DFT results

DFT (PBEsol) run on Au1 Co1 Ge2 Ti2 in Pmn2_1, Ag on the Au site (Ag_Au), 1/4 substitution finished: lattice parameter a = 3.785 angstrom, lattice parameter b = 6.301 angstrom, c-axis lattice parameter = 7.413 angstrom, mean dopant–neighbour distance over the 12 closest atoms = 2.771 angstrom, ΔV_atom/V_atom = -0.112 %
DFT (PBE) run on C2 Hf3 N2 Ta1 in R-3m, Zr on the Hf site (Zr_Hf) (next to 6 N), 1/12 substitution finished: lattice parameter a = 3.222 angstrom, c-axis lattice parameter = 31.49 angstrom, mean dopant–neighbour distance over the 6 closest atoms = 2.298 angstrom, ΔV_atom/V_atom = 0.230 %
DFT (PBEsol) run on Ir1 Pt1 Si2 in P2_1/m finished: lattice parameter a = 5.418 angstrom, lattice parameter b = 3.549 angstrom, c-axis lattice parameter = 6.031 angstrom
DFT (PBE) run on In2GeSiO7 in Cm, Hg substituting for In, 1 in 8 finished: lattice parameter a = 6.794 angstrom, lattice parameter b = 8.880 angstrom, c-axis lattice parameter = 4.888 angstrom, mean dopant–neighbour distance over the 6 closest atoms = 2.366 angstrom, ΔV_atom/V_atom = 1.125 %
PBE+D3(BJ) run on Mo1 S1 Te1 in P-3m1, P on the S site (P_S), (0001) biaxial strain ε_∥ = -0.8% (ordered-cell indexing), 1 of 8 sublattice sites finished: lattice parameter a = 3.292 angstrom, c-axis lattice parameter = 12.87 angstrom, mean dopant–neighbour distance over the 3 closest atoms = 2.401 angstrom, ΔV_atom/V_atom = -0.941 %
DFT (r2SCAN) run on LiGaSe2 in I-42d finished: lattice parameter a = 5.875 angstrom, c-axis lattice parameter = 10.82 angstrom, crystallographic density D_x = 4.174 g/cc, mean distance to the closest neighbouring atom = 2.448 angstrom, shortest interatomic distance = 2.415 angstrom [measured: a = 5.861, c = 10.728 Å (powder X-ray diffraction); LiGaSe2 (Pna21): density 4.24 g/cm³ (single crystal, calculated from X-ray cell)]
DFT (r2SCAN) run on phenacite-type germanium(IV) nitride finished: lattice parameter a = 8.051 angstrom, c-axis lattice parameter = 3.083 angstrom [measured: a = 8.032 Å (powder diffraction)]
DFT (PBEsol) run on CuAu-type copper indium sulfide finished: lattice parameter a = 3.904 angstrom, c-axis lattice parameter = 5.451 angstrom [measured: a = 3.932, c = 5.498 Å (single crystal, single-crystal X-ray diffraction)]
DFT (r2SCAN) run on ordered PbS0.25Se0.5Te0.25 in Pmmm finished: lattice parameter a = 4.386 angstrom, lattice parameter b = 6.251 angstrom, c-axis lattice parameter = 8.791 angstrom
DFT (PBE) run on ordered Al0.5Ga0.5N in R-3m finished: lattice parameter a = 2.951 angstrom, c-axis lattice parameter = 14.46 angstrom, crystallographic density D_x = 5.696 g/cc, mean distance to the closest neighbouring atom = 2.071 angstrom, shortest interatomic distance = 2.055 angstrom
DFT (PBE) run on zinc metagermanate ilmenite, In on the Ge site (In_Ge), 1/8 substitution finished: lattice parameter a = 5.099 angstrom, c-axis lattice parameter = 14.09 angstrom, mean dopant–neighbour distance over the 6 closest atoms = 2.159 angstrom, ΔV_atom/V_atom = 2.254 %
DFT (PBEsol) run on ordered BaHf0.5Zr0.5O3 in P4/mmm, N on the O site (N_O) (next to 2 Zr), 1/18 substitution finished: lattice parameter a = 4.180 angstrom, c-axis lattice parameter = 8.370 angstrom, mean dopant–neighbour distance over the 2 closest atoms = 2.142 angstrom, ΔV_atom/V_atom = 0.638 %